Calculated properties

## Sr2CuSi (P63/mmc)
r2SCAN+rVV10 results
remark: the magnetic order is undecided
largest atomic magnetic moment: 0.02 μB
net magnetization: 0.02 T
magnitude of the spin polarisation P at the Fermi energy: 5 %

## vanadium zinc germanide V₄ZnGe₃ (I4/mcm, No. 140)
r2SCAN results
largest atomic magnetic moment: 1.51 μB
net magnetization: 0.00 T
magnitude of the spin polarisation P at the Fermi energy: 0.0 %
magnetic energy difference ΔE = E_other − EFM (lowest-energy other order): -88 meV per magnetic atom

## Ru4SiP (Pmc21)
r2SCAN results
largest atomic magnetic moment: 0.35 μB
net magnetization: 0.14 T
magnitude of the spin polarisation P at the Fermi energy: 41 %
magnetic energy difference ΔE = E_other − EFM (lowest-energy other order): 7 meV per magnetic atom

## Eu₂O₂I (P-3m1, No. 164)
r2SCAN results
remark: the magnetic order is undecided
largest atomic magnetic moment: 6.31 μB
net magnetization: 1.38 T
magnitude of the spin polarisation P at the Fermi energy: 100 %
magnetic energy difference ΔE = E_other − EFM (lowest-energy other order): 2 meV per magnetic atom

## zirconium titanium silicide ZrTi₂Si (I-4, No. 82)
r2SCAN results
largest atomic magnetic moment: 0.54 μB
net magnetization: 0.00 T
magnitude of the spin polarisation P at the Fermi energy: 0.0 %
magnetic energy difference ΔE = E_other − EFM (lowest-energy other order): -11 meV per magnetic atom

## DyNi2B2 (I4/mmm)
r2SCAN results
remark: 4f moments left out; the magnetic order is undecided
largest atomic magnetic moment: 0.26 μB
net magnetization: 0.13 T
magnitude of the spin polarisation P at the Fermi energy: 14 %
magnetic energy difference ΔE = E_other − EFM (lowest-energy other order): 1 meV per magnetic atom

## CrGeTe2 (P4/mmm)
r2SCAN+rVV10 results
largest atomic magnetic moment: 3.87 μB
net magnetization: 0.48 T
magnitude of the spin polarisation P at the Fermi energy: 100 %
magnetic energy difference ΔE = E_other − EFM (lowest-energy other order): 38 meV per magnetic atom

## chromium nickel phosphide CrNiP (Pnma, No. 62)
r2SCAN results
largest atomic magnetic moment: 2.83 μB
net magnetization: 0.99 T
magnitude of the spin polarisation P at the Fermi energy: 75 %
magnetic energy difference ΔE = E_other − EFM (lowest-energy other order): 69 meV per magnetic atom
experiment: net moment 0.272 μB/atom (with 9.7% by weight of a second CrNiP phase, at 4.2 K, from an Arrott plot of magnetisation, on a polycrystal)

## dysprosium cobalt nickel boride DyCo₂NiB₂ (Cmmm, No. 65)
r2SCAN results
remark: 4f moments left out
largest atomic magnetic moment: 0.69 μB
net magnetization: 0.00 T
magnitude of the spin polarisation P at the Fermi energy: 0.0 %
magnetic energy difference ΔE = E_other − EFM (lowest-energy other order): -16 meV per magnetic atom

## gadolinium yttrium aluminum oxide GdYAl₂O₆ (Pmn2₁, No. 31)
r2SCAN results
remark: the magnetic order is undecided
largest atomic magnetic moment: 6.86 μB
net magnetization: 0.79 T
magnetic energy difference ΔE = E_other − EFM (lowest-energy other order): 0.0 meV per magnetic atom

## CuAl2-type iron hemiboride
r2SCAN results
largest atomic magnetic moment: 2.45 μB
net magnetization: 1.97 T
magnitude of the spin polarisation P at the Fermi energy: 58 %
experiment: ordered moment 1.9 μB (tetragonal CuAl2-type, for Fe), saturation magnetisation 1.596 T (tetragonal, 293 K)

## GdAl₃(BO₃)₄ (gadolinium aluminium borate) (C2, No. 5)
r2SCAN results
remark: the magnetic order is undecided
largest atomic magnetic moment: 6.88 μB
net magnetization: 0.45 T

## ε-iron monosilicide (P2₁3, No. 198)
r2SCAN results
remark: the magnetic order is undecided
largest atomic magnetic moment: 1.50 μB
net magnetization: 0.00 T
magnitude of the spin polarisation P at the Fermi energy: 0.0 %
magnetic energy difference ΔE = E_other − EFM (lowest-energy other order): -1.9 meV per magnetic atom
experiment: FeSi (phase not stated): saturation moment per atom 0.1 μB (5 K, disordered alloy, per Fe atom, magnetisation measurements)

## intermetallic Rh₂PdPt (R3m, No. 160)
r2SCAN results
remark: the magnetic order is undecided
largest atomic magnetic moment: 0.31 μB
net magnetization: 0.17 T
magnitude of the spin polarisation P at the Fermi energy: 12 %
magnetic energy difference ΔE = E_other − EFM (lowest-energy other order): 1 meV per magnetic atom

## Eu₂H₃I (P-3m1, No. 164)
r2SCAN results
remark: the magnetic order is undecided
largest atomic magnetic moment: 6.67 μB
net magnetization: 1.47 T
magnetic energy difference ΔE = E_other − EFM (lowest-energy other order): 1 meV per magnetic atom

## Pa3Sb4 (I-43d)
PBE results
largest atomic magnetic moment: 0.63 μB
net magnetization: 0.14 T
magnitude of the spin polarisation P at the Fermi energy: 56 %
magnetic energy difference ΔE = E_other − EFM (lowest-energy other order): 5 meV per magnetic atom

## copper titanium nitride CuTiN₂ (P6₃/mmc, No. 194)
r2SCAN results
largest atomic magnetic moment: 0.29 μB
net magnetization: 0.22 T
magnitude of the spin polarisation P at the Fermi energy: 83 %
magnetic energy difference ΔE = E_other − EFM (lowest-energy other order): 30 meV per magnetic atom

## Pr₂Co₂Si₂I (P-4m2, No. 115)
r2SCAN results
remark: 4f moments left out
largest atomic magnetic moment: 0.85 μB
net magnetization: 0.00 T
magnitude of the spin polarisation P at the Fermi energy: 0.0 %
magnetic energy difference ΔE = E_other − EFM (lowest-energy other order): -18.7 meV per magnetic atom

## Hf2TaSe2S4 (R-3m)
r2SCAN results
largest atomic magnetic moment: 0.45 μB
net magnetization: 0.05 T
magnitude of the spin polarisation P at the Fermi energy: 64 %
magnetic energy difference ΔE = E_other − EFM (lowest-energy other order): 0.0 meV per magnetic atom

## OsRhPt7Au (Pm)
r2SCAN results
largest atomic magnetic moment: 0.81 μB
net magnetization: 0.23 T
magnitude of the spin polarisation P at the Fermi energy: 3 %
magnetic energy difference ΔE = E_other − EFM (lowest-energy other order): 9 meV per magnetic atom

## intermetallic Gd₂RuPd (Fm-3m, No. 225)
r2SCAN results
largest atomic magnetic moment: 7.10 μB
net magnetization: 1.98 T
magnitude of the spin polarisation P at the Fermi energy: 15 %
magnetic energy difference ΔE = E_other − EFM (lowest-energy other order): 6 meV per magnetic atom

## neptunium rhodium silicide NpRh₂Si₂ (I4/mmm, No. 139)
r2SCAN results
largest atomic magnetic moment: 3.63 μB
net magnetization: 0.00 T
magnitude of the spin polarisation P at the Fermi energy: 0.0 %
magnetic energy difference ΔE = E_other − EFM (lowest-energy other order): -8 meV per magnetic atom

## barium osmium oxide Ba₂OsO₄ (I4/mmm, No. 139)
r2SCAN+rVV10 results
largest atomic magnetic moment: 0.72 μB
net magnetization: 0.00 T
magnitude of the spin polarisation P at the Fermi energy: 0.0 %
magnetic energy difference ΔE = E_other − EFM (lowest-energy other order): -21.9 meV per magnetic atom

## EuPd2PtP (P4/nmm)
r2SCAN results
largest atomic magnetic moment: 6.67 μB
net magnetization: 0.86 T
magnitude of the spin polarisation P at the Fermi energy: 53 %
magnetic energy difference ΔE = E_other − EFM (lowest-energy other order): 4 meV per magnetic atom

## intermetallic Er₃Pt₂ (C2/m, No. 12)
r2SCAN results
remark: 4f moments left out
largest atomic magnetic moment: 0.06 μB
net magnetization: 0.03 T
magnitude of the spin polarisation P at the Fermi energy: 15 %

## GdBi2AuO6 (P2/m)
r2SCAN results
largest atomic magnetic moment: 6.90 μB
net magnetization: 0.00 T
magnetic energy difference ΔE = E_other − EFM (lowest-energy other order): -1 meV per magnetic atom

## intermetallic EuNi₂Ga₃ (Cmcm, No. 63)
r2SCAN results
largest atomic magnetic moment: 6.81 μB
net magnetization: 0.00 T
magnitude of the spin polarisation P at the Fermi energy: 0.0 %
magnetic energy difference ΔE = E_other − EFM (lowest-energy other order): -6 meV per magnetic atom

## ThMn2Ge2 (I4/mmm)
r2SCAN results
largest atomic magnetic moment: 3.60 μB
net magnetization: 0.00 T
magnitude of the spin polarisation P at the Fermi energy: 0.0 %
magnetic energy difference ΔE = E_other − EFM (lowest-energy other order): -135 meV per magnetic atom
experiment: ThMn2Ge2 (phase not stated): ordered moment 1.8 μB (for Mn, 80 K, approximate, common to the compound series, neutron diffraction)

## vanadium tungsten boride VW₂B₄ (P4₂/mmc, No. 131)
r2SCAN results
largest atomic magnetic moment: 0.38 μB
net magnetization: 0.00 T
magnitude of the spin polarisation P at the Fermi energy: 0.0 %
magnetic energy difference ΔE = E_other − EFM (lowest-energy other order): -6 meV per magnetic atom

## intermetallic Co₂NiGa₃ (Cmmm, No. 65)
r2SCAN results
largest atomic magnetic moment: 0.90 μB
net magnetization: 0.27 T
magnitude of the spin polarisation P at the Fermi energy: 21 %
magnetic energy difference ΔE = E_other − EFM (lowest-energy other order): 25 meV per magnetic atom

## V3ReRu4Ge2 (R-3m)
r2SCAN results
largest atomic magnetic moment: 1.00 μB
net magnetization: 0.00 T
magnitude of the spin polarisation P at the Fermi energy: 0.0 %
magnetic energy difference ΔE = E_other − EFM (lowest-energy other order): -12 meV per magnetic atom

## Cu3Se2 (P-421m)
r2SCAN results
remark: the magnetic order is undecided
largest atomic magnetic moment: 0.12 μB
net magnetization: 0.07 T
magnitude of the spin polarisation P at the Fermi energy: 25 %
magnetic energy difference ΔE = E_other − EFM (lowest-energy other order): 2 meV per magnetic atom